DFT results

According to PET-MAD-S 1.6 (machine-learned potential), MgGaInSe2Te2 (C2, monoclinic) has a formation enthalpy of -0.77 eV atom⁻¹.
According to PBEsol+D3, calcium cadmium phosphide (Ca2CdP2) (P3m1, trigonal) has a calculated min. direct gap of 0.773 eV. Experiment gives Ca2CdP2 (Cmc21) an optical gap of 1.98 eV (at an unstated temperature, by optical measurements).
According to GGA-PBEsol, SrB2ZrS3O3 (P1, triclinic) (remark: doubtful) has an effective mass of electrons of 2.00 m0.
According to r²SCAN, lanthanum aluminum indium oxide (La2AlInO6) (R-3, rhombohedral) has a lowest Γ-point phonon frequency excluding acoustic modes (imaginary reported as negative) of 46.98 cm-1.
According to rMS-RPBEl, Bi2TeO6 (Ccce, orthorhombic) has a formation enthalpy of -0.89 eV atom⁻¹.
According to r²SCAN, cesium lanthanum mercury bromide (CsLaHgBr6) (P312, trigonal) (at 1 GPa) has a mean high-frequency relative permittivity of 3.282, a mean long-wavelength refractive index of 1.812 and an extraordinary minus ordinary refractive index of -0.107.
At the GGA-PBEsol level, cerium silver oxide (CeAgO) (P4/nmm, tetragonal) shows a formation enthalpy of -1.87 eV atom⁻¹.
At the MACE-MPA-0 (machine-learned potential) level, HfAgNiAl intermetallic (P63mc, hexagonal) shows an isotropic shear modulus μ (Hill approximation) of 52.96 GPa, a Young's modulus (Voigt–Reuss–Hill average) of 139.8 GPa, a C11 of 199.0 GPa, a C12 of 103.9 GPa, a C13 of 83.99 GPa and a C33 of 219.6 GPa.